Computed values

| Crystal | Symmetry | Case | Method | Remark | Result | expt. |
|---|---|---|---|---|---|---|
| IrCu11 | C2/m | - | r²SCAN | - | bulk modulus 176 GPa | - |
| RbLiCdSe2 | I-4m2 | - | DFT-LDA | - | directional harmonic mean hole mass ⟨1/mh*⟩⁻¹ 0.421 m0; Hill shear modulus 14.49 GPa; Young's modulus (Voigt–Reuss–Hill average) 37.08 GPa; elastic modulus C11 62.03 GPa; elastic modulus C12 10.51 GPa | - |
| La3YAu4Sn4 | C2/m | - | PET-OMat-S (machine-learned potential) | without LO-TO splitting | highest Γ-point phonon frequency 165 cm⁻¹ | - |
| Sc8AsPBi6 | Immm | (100) in-plane biaxial strain of -1% | DFT-LDA | - | DOS near EF (about ±0.4 eV) 0.273 states/eV per atom | - |
| VSeS | R-3m | - | rev-vdW-DF2 | - | calculated VBM–CBM gap 0.00 eV | - |
| Cs2PtSb2 | Cmcm | - | r²SCAN | - | cell length a 7.650 Å; length of lattice vector b 15.05 Å; c-axis length 6.992 Å; D_calc 5.812 g cm⁻³; ⟨dNN⟩ 3.064 Å | - |
| guanajuatite (bismuth(III) selenide) | - | +1.5% [010] uniaxial strain | SCAN+rVV10 | - | calculated lowest direct band-gap energy E_dir 1.063 eV | unstrained Bi2Se3 (trigonal layered, R-3m): band gap = 0.2 eV (optical measurement) |
| Fe2Pt7 | P-31m | +0.5% uniaxial strain along [0001] | GGA-PBEsol | - | DOS near EF (about ±0.2 eV) 0.938 states/eV per atom; spin polarization around the Fermi energy -23.39 %; maximum local spin moment 3.092 μ_B; magnetocrystalline anisotropy energy E_MCA (positive favors an easy axis) -0.490 meV/atom; MAE density (easy axis if positive) -5.433 MJ/m³; local orbital moment on the most magnetic species 0.079 μ_B | - |
| Fe3In2Si4 | Cmcm | - | SG4 | - | DOS near EF (about ±0.4 eV) 0.443 states/eV per atom | - |
| Mg2Sc2Pt3 | R-3m | (0001) in-plane biaxial strain of +3% | GGA-PBEsol | - | volume 18.9 A^3/atom | - |
| LiCa2AgCl6 | R3 | under 2 GPa | HSE | - | cell length a 6.689 Å; c-axis length 18.27 Å; D_calc 2.870 g cm⁻³; ⟨dNN⟩ 2.583 Å; minimum first-shell distance around Ag 2.630 Å; maximum distance from Ag to its first-shell neighbors 2.897 Å | - |
| K2MoOCl5 (potassium oxopentachloromolybdate(V)) | I4mm | -3% [100] uniaxial strain | r²SCAN | - | volume 25.3 A^3/atom | unstrained K2MoOCl5 (Pnma): volume = 25.21 Å³/atom (diffraction) |
| InS | P63/mmc | at 2 GPa | GLLB-SC | - | directional harmonic mean hole mass ⟨1/mh*⟩⁻¹ 0.352 m0 | - |
| L21 MnCo2Ge | - | - | r²SCAN | - | cell length a 5.686 Å; D_calc 8.866 g cm⁻³; ⟨dNN⟩ 2.462 Å; minimum first-shell distance around Ge 2.462 Å; maximum distance from Ge to its first-shell neighbors 2.462 Å | a = 5.743 Å (L2_1 Heusler, bulk) |
| InGa3Al3P7 | R3m | - | r²SCAN | - | cell length a 3.906 Å; c-axis length 67.17 Å; D_calc 3.490 g cm⁻³; ⟨dNN⟩ 2.375 Å | - |
| Be2Pb5S5Se2 | Cm | - | r²SCAN | - | directional harmonic mean hole mass ⟨1/mh*⟩⁻¹ 0.789 m0 | - |